Formula  Symmetry  System  experiment  Theory  Remark  Result
IrPS3Se  P-1  Sb atom occupying a Se lattice site, 1 in 6  -  r²SCAN+D3(BJ)  -  lattice parameter a 5.767 Å; lattice parameter b 6.887 Å; length of lattice vector c 6.893 Å; average distance from the dopant site to its 3 nearest neighbors 2.568 Å; relative change in volume per atom 0.151 %
GdCuO2  R-3m  (11-20) surface, 5.4 Å film  -  DFT (r2SCAN)  -  IP 3.42 eV
Ti2Al3  Fmmm  -  -  MS2  -  electronic density of states near the Fermi level (within about 0.4 eV) 0.658 states/eV per atom
ZrVMoGa4  I-4m2  -  -  PET-OMat-S (machine-learned potential)  -  arithmetic mean of the Voigt and Reuss shear moduli 87.18 GPa; Hill-averaged Young's modulus 215.7 GPa; max. Γ phonon freq. (computed cell) 285.6 cm^-1; alloy formation enthalpy from the I4/mmm parent compounds ZrV2Ga4 and ZrMo2Ga4 -17.89 meV/atom; polycrystalline Poisson's ratio ν (Hill average) 0.237; longitudinal wave velocity of the polycrystalline aggregate 5.748 km s⁻¹
(100)-oriented La2AlSi surface  P21/m  17.5 Å film  -  OFR2  doubtful: it includes the strain energy of another functional's geometry  γ_surf 1.14 J/m²
(100)-oriented layered perovskite Sr2TiO4 surface  -  7.7 Å film  -  DFT (r2SCAN)  -  IP 4.11 eV
Hf3AlC2 MAX phase  P63/mmc  neutral C-site vacancy, 36-atom cell  -  DFT (r2SCAN)  -  electronic density of states near the Fermi level (within about 0.4 eV) 0.298 states/eV per atom
Li2Ta2Se3S  P3m1  P atom occupying a Se lattice site (site 3 of 3), 1 in 12  -  DFT (r2SCAN)  -  energy of substitution 0.73 eV
(010)-oriented Pb2FeBiO6 surface  C2/m  5.7 Å film  -  r²SCAN+rVV10  not the ground state; doubtful: it includes the strain energy of another functional's geometry  γ_surf 0.61 J/m²
CdZn3S2Te2  P3m1  Se atom occupying a Te lattice site (site 1 of 2), 1 in 8  -  hybrid DFT (HSE06)  doubtful: it includes the strain energy of another functional's geometry  energy of substitution -0.56 eV
ordered Hg0.25Zn0.75Se  P3m1  Ag atom occupying a Hg lattice site, 1 in 4  -  DFT (PBEsol)  doubtful: the moment doesn't fit the electron count, so bands are partly filled on this k-mesh  net magnetic moment of the simulation cell (spin only) 0.555 μ_B; largest on-site spin moment 0.085 μ_B
(10-10)-oriented bcc V surface  -  11.1 Å film  bulk V (Im-3m): band gap 0 eV (a metal, no gap)  HISS  -  computed band gap 0.00 eV
Cr12PdRh3  Fm-3  -  -  DFT (r2SCAN)  -  ρ_calc 8.873 g/cc; average nearest-neighbour interatomic distance 2.282 Å; lattice parameter a 9.197 Å; average distance from Rh to its 12 nearest neighbors 2.559 Å; average distance from Pd to its 12 nearest neighbors 2.607 Å
InAlS3  Cmc21  sheet, 1 layer  -  r²SCAN+D3(BJ)  -  computed band gap 2.81 eV
Cd2Be4Se5S  P1  -  -  MS0  -  CBM effective mass 0.27 m₀
(10-11)-oriented MgBe2N2 surface  P-3m1  9.1 Å film  -  DFT (r2SCAN)  -  γ_surf 1.22 J/m²
Y7Co2Te2  Imm2  P substituting for Te (8-fold site), 1 in 6  -  DFT (r2SCAN)  -  electronic density of states near the Fermi level (within about 0.4 eV) 0.862 states/eV per atom
Ga4Al2P3Sb3  Cm  -  -  DFT (PBEsol)  -  computed largest energy gap near the Fermi level 0.465 eV; computed energy separation between the highest filled and lowest empty states 0.465 eV
SnSi4Ge5  Imm2  neutral Si vacancy (site 3 of 4), 30-atom cell, from the pure elements  -  PET-MAD-S 1.6 (machine-learned potential)  -  defect formation enthalpy ΔH_f 2.91 eV
Ga5SbAs2Se3  Pmm2  -  -  HISS  -  bulk modulus K 51 GPa
Sr2Ir4ZnSn3  P-4m2  neutral Sn-site vacancy (4-fold site), 30-atom cell  -  DFT (LDA)  -  electronic density of states near the Fermi level (within about 0.4 eV) 0.523 states/eV per atom
In3NAsSb  Imm2  Cd atom occupying an In lattice site (site 1 of 3), 1 in 15  -  r²SCAN+SOC  doubtful: it includes the strain energy of another functional's geometry  energy of substitution 0.01 eV
BaPd4BiP2  P4/mmm  As substituting for Bi, 1 in 4  -  DFT (PBEsol)  -  energy of substitution -0.08 eV
AuCuSn2  R-3  (11-20) surface, 3.7 Å film  -  hybrid DFT (HSE06)  -  electronic density of states near the Fermi level (within about 0.2 eV) 0.486 states/eV per atom
Ba3SiO  I4/mcm  -  -  hybrid DFT (HSE06)  -  ρ_calc 4.945 g/cc; average nearest-neighbour interatomic distance 2.849 Å; lattice parameter a 7.550 Å; length of lattice vector c 10.75 Å; average distance from Si to its 8 nearest neighbors 3.599 Å
Ta3B4  Immm  In atom occupying a Ta lattice site (7-fold site), 16.7% In  -  mBEEF  -  electronic density of states near the Fermi level (within about 0.4 eV) 0.227 states/eV per atom
Pd5Sn  C2/m  -  -  rev-vdW-DF2  -  computed band gap 0.00 eV
LaAuInGa2  Imm2  -  -  N12  -  electronic density of states near the Fermi level (within about 0.2 eV) 0.293 states/eV per atom
monoclinic As2Se3  -  -  optical gap 2.0 eV (monoclinic, single crystal, 10 K, direct-transition fit to absorption edge)  r²SCAN+rVV10  -  computed largest energy gap near the Fermi level 1.578 eV; computed energy separation between the highest filled and lowest empty states 1.578 eV
MgHfTiAg  Cmm2  -  -  DFT (r2SCAN)  -  electronic density of states near the Fermi level (within about 0.4 eV) 0.597 states/eV per atom; arithmetic mean of the Voigt and Reuss shear moduli 48.09 GPa; Hill-averaged Young's modulus 121.9 GPa; polycrystalline Poisson's ratio ν (Hill average) 0.267; longitudinal wave velocity of the polycrystalline aggregate 4.431 km s⁻¹; transverse acoustic velocity v_T in polycrystalline form 2.498 km s⁻¹
In3AlAs2Sb2  Amm2  neutral interstitial F, 32-atom cell  -  hybrid DFT (HSE06)  -  computed largest energy gap near the Fermi level 0.486 eV; computed energy separation between the highest filled and lowest empty states 0.000 eV
Ti2Al  Pnma  (010) surface, 9.0 Å film  -  DFT (LDA)  -  computed band gap 0.00 eV